Q: What does GGA-PBEsol give for a neutral Cu interstitial in K2NiO2 (I4/mmm) (under -1% of biaxial strain in the (001) plane, 25-atom cell)?
A: The maximum displacement of a host atom from its unrelaxed position is 0.614 Å.

Q: What does GGA-PBEsol give for InGaAlSb₃ (Imm2)?
A: The cell volume per atom is 30.7 A^3/atom.

Task: estimate the DFT-LDA result for a (112̄0)-oriented surface of Ga₂AlAs₃ (P3m1) (8.1 Å film).
Answer: ionisation energy 5.17 eV

Task: estimate the PBE+D3(BJ) result for skippenite (Bi2Se2Te) (R-3m).
Answer: theoretical band-gap energy 0.52 eV
Experimentally, Bi2Se2Te (alloy, R-3m) has a band gap of 0.25 eV (ARPES at 10-80 K).